Within G0W0 with spin-orbit coupling, chalcopyrite MgSnAs2 (I-42d) is found to have a theoretical band gap of 1.4 eV.
Co2 Ga4 Mn1(01-15) (R-3m, No. 166) was studied in DFT-r2SCAN, where its adsorption energy of whole NH3 in r2SCAN equals -0.82 eV.
Within r2SCAN+rVV10, In2 Se2 Sr1 Te2 (F222, No. 22) is found to have a density of 5.35 g/cm³, an energy above competing phases of 58 meV/atom and a cohesive energy of 3.52 eV/atom.
Within a Pourbaix diagram (r2SCAN, with tabulated energies of ions and oxides), lautite (CuAsS) (pH: 0) is found to have a driving force to decompose in water at pH 0 and 0.7 V of 1.61 eV per atom, a share of its atoms other than O and H that dissolve or leave as gas at pH 0 and 0.7 V of 100 % and a volume of the solids with oxygen that it turns into at pH 0 and 0.7 V, over its own of 0.0.